Computed values

crystal, symmetry, case, method, calculated band gap [eV], experimental value
Pt5Ge, Cmmm, -, LDA, 0.00, -
CCl2F3I, Cmce, +2.4% uniaxial strain along [001], HSE06+D3(BJ), 3.28, -
Sr2Zn4Ga3Sn intermetallic, "P-4m2, No. 115", under an applied pressure of 2 GPa, LDA, 0.00, -
ZrTiIr6 intermetallic, "Fm-3m, No. 225", -0.8% strain applied along the [001] axis, TM, 0.00, -
W2RuNi2Si4, P3m1, -, HSE06, 0.00, -
CuAgCdGeSe2Te2, "P1, No. 1", -, TASK, 0.48, -
NaCl-type HgTe, -, under an applied pressure of 1 GPa, HSE06, 0.00, "HgTe (F-43m) at ambient pressure: band gap 0 eV (a semimetal, at an unstated temperature)"
Ti10PdPt intermetallic, "C2/m, No. 12", -, r2SCAN, 0.00, -
Be2Cd3SSe4, "Imm2, No. 44", -, HSE06, 2.41, -
Ca3YPt4 intermetallic, "I4/mmm, No. 139", -1.5% strain applied along the [001] axis, r2SCAN, 0.00, -
Hf2ZrSiC4, "P3m1, No. 156", "P3m1-type order, 10% pairs of dissimilar atoms", evGW0@r2SCAN, 1.54, -
Heusler TiCo2Al, -, -, PBEsol+SOC, 0.00, -
chalcopyrite AgAlSe2, -, "(001) plane strained biaxially by +1%, remaining dimensions unchanged", DD-RSH-CAM, 2.62, "unstrained AgAlSe2 (I-42d): band gap 2.7 eV (powder, diffuse reflectance)"
Ca2YTe3 (calcium yttrium telluride), "P-3m1, No. 164", -, LDA, 0.00, -
AuNi2InSn4 intermetallic, "P-3m1, No. 164", under biaxial strain of +1% in the (11-20) plane, vdW-DF3-opt2, 0.00, -
Sr2ZrSnO6 (strontium zirconium tin oxide), "Pmm2, No. 25", -, GW (G0W0 from PBEsol), 5.44, -
CsCuZnSe2 (cesium copper zinc selenide), "Cmme, No. 67", -, PBEsol, 1.88, -
MgGa6Al intermetallic, "P4/mmm, No. 123", -, r2SCAN, 0.00, -
W3VSe8, P-6m2, -0.8% biaxial strain in the (10-10) plane, rev-vdW-DF2, 0.00, -
SrYF5 (strontium yttrium fluoride), "P4/mmm, No. 123", -, DSH, 11.66, -
C16H24Cl2N2O4, "P-1, No. 2", "(001) plane strained biaxially by +2%, remaining dimensions unchanged", HISS, 2.96, -
BaSrHgGe, F-43m, on the lattice of BaSrHgSn, HSE06, 0.27, -
BaLiBi intermetallic, "P6_3/mmc, No. 194", sheared by +3.6% between the [0001] and [1-100] axes, HSE06, 1.09, -
Ba2SrS3 (barium strontium sulfide), "P-3m1, No. 164", -, r2SCAN, 2.62, -